Computed values

ZrZn [Pm-3m] / MACE-MPA-0 (machine-learned potential) / atomic volume: 18.6 Å³/atom [lab value: volume 18.56 Å³/atom (diffraction)]
AgAsCO [P21/m] / r2SCAN+D3(BJ) (remark: without LO-TO splitting) / highest phonon wavenumber at q = 0 (without LO–TO splitting): 1954 cm⁻¹
ZnTi2N MAX phase, -1.2% [1-100] uniaxial strain / DFT-r2SCAN / lowest optical phonon frequency at Γ (imaginary shown as negative): 84.35 cm⁻¹
Al2PSb [P3m1], +1% biaxial strain in the (0001) plane / PET-OMAD-S (machine-learned potential) (remark: without LO-TO splitting) / highest phonon wavenumber at q = 0 (without LO–TO splitting): 398 cm⁻¹
AlGa3PAs3 [Pmm2], ε = +1.5% along [010], all other strain components zero / DFT-HSE06 / calculated energy band gap: 1.72 eV
BiSeBr (bismuth selenide bromide) [P21/m], under +1.12% shear between [010] and [100] / DFT (LDA) / calculated energy band gap: 1.12 eV [lab value: unstrained BiSeBr (Pnma): optical gap 1.54 eV (light polarised E perpendicular to c)]
YAg2Sr [Fm-3m] / DFT-PBEsol (remark: without LO-TO splitting) / highest phonon wavenumber at q = 0 (without LO–TO splitting): 145 cm⁻¹
GaGd3O [Pm-3m] / DFT-PBEsol (remark: not the ground state) / atomic volume: 20.7 Å³/atom
NaScTe2 [P-3m1] / DFT-r2SCAN (remark: doubtful: two programs disagree under PBEsol) / c-axis component of the lattice thermal conductivity tensor at 300 K: 1.400 W/(m·K)
Au2B [Pnnm] / DFT-r2SCAN / D(E) averaged from about 0.2 eV below to about 0.2 eV above EF: 0.296 states/eV per atom
Sn2Mg [C2/c] / PET-MAD-S 1.6 (machine-learned potential) (remark: doubtful) / heat of formation: 0.04 eV atom⁻¹
Ni5SiP [P4/mmm] / HSE12 / atomic volume: 10.8 Å³/atom
CdNSe2S [P-1] / vdW-DF-cx (remark: doubtful: it includes the strain energy of another functional's geometry) / heat of formation: 0.10 eV atom⁻¹
Ca2KCsP2 [P4mm] / PET-OMAD-S+D3(BJ) (machine-learned potential) / C44: 4.80 GPa / Voigt-Reuss-Hill Poisson ratio ν_VRH: 0.332
BaCaSe2 [R-3m] / MS2 / calculated energy band gap: 2.18 eV
GaHg2CuTe2S2 [C2] / DFT-HSE06 / electron band mass: 0.08 m_e
Pt3Rb2Se4 [Fmmm] / DFT-PBEsol / vt (polycrystal): 1.042 km s⁻¹ / elastic-constant Debye temperature TD: 116.2 K
BeRb2Cs2AsP [R3m], +1.5% biaxial strain parallel to (0001) / r2SCAN+D3(BJ)-ATM / lowest optical phonon frequency at Γ (imaginary shown as negative): 30.22 cm⁻¹ / relative permittivity εr (electronic contribution, averaged over directions): 4.354 / orientationally averaged refractive index in the long-wavelength limit: 2.087
MoTa3 [Immm] / DFT-PBEsol / ρ(300 K): 12.1 μΩ·cm
Pd4Ca2SiGeP2 [Amm2] / BEEF-vdW / heat of formation: -0.77 eV atom⁻¹
VNIBr3 [P-1] / DFT (LDA) / heat of formation: -0.78 eV atom⁻¹
Cs3RbAuBr3 [Amm2] / DFT-PBEsol / vt (polycrystal): 1.147 km s⁻¹ / elastic-constant Debye temperature TD: 107.3 K
Ga3Al2AsSb4 [Imm2] / PET-OMat-S (machine-learned potential) / atomic volume: 28.8 Å³/atom
Al3NiCo2 [C2/m] / DFT-PBEsol / lowest optical phonon frequency at Γ (imaginary shown as negative): 161.0 cm⁻¹
YHgOSe [C2] / WC / directional harmonic mean hole mass ⟨1/mh*⟩⁻¹: 0.677 m_e
SrZrP2O8 [C2/m] / rMS-RPBEl / heat of formation: -2.74 eV atom⁻¹
Al3CoIr2Ti3 [P-62m] / DFT-r2SCAN (remark: without LO-TO splitting) / highest phonon wavenumber at q = 0 (without LO–TO splitting): 390 cm⁻¹
LaSeF [R-3m] / DFT-PBEsol / atomic volume: 24.4 Å³/atom
Ta [Im-3m], +2% uniaxial strain along [001], other dimensions held / DFT-PBEsol / D(E) averaged from about 0.2 eV below to about 0.2 eV above EF: 1.360 states/eV per atom / average Fermi velocity: 5.901 10⁵ m/s / Drude ħω_p (rms average over x, y and z): 8.882 eV / Drude ħω_p (ab-plane component): 8.959 eV / c-axis unscreened plasma energy: 8.725 eV / direction-averaged ρλ: 4.229 10⁻¹⁶ Ω m² [lab value: unstrained Ta (Im-3m): plasma energy 6.2 eV, plasma energy 7.2 eV (295 K, Drude fit)]
PtRuLa2Si6 [Amm2] / DFT-PBEsol / B0: 127 GPa
SrPbSeO6 [P312], on the lattice of SrPbTeO6 / DFT-PBEsol (remark: doubtful) / relative permittivity εr (electronic contribution, averaged over directions): 4.458 / orientationally averaged refractive index in the long-wavelength limit: 2.111
Y2PtAu [Fm-3m] / PET-OMAD-S (machine-learned potential) / atomic volume: 21.3 Å³/atom